compound; symmetry; functional; result; lab value
shcherbinaite (V₂O₅); -; HSE; calculated minimum direct band gap 3.697 eV; smallest direct gap = 2.3 eV (powder, diffuse reflectance)
BaZrN2; I-42d; r²SCAN+rVV10; calculated band-gap energy 2.6 eV; BaZrN2 (P4/nmm): band gap = 1.97 eV (polycrystal, optical absorption edge)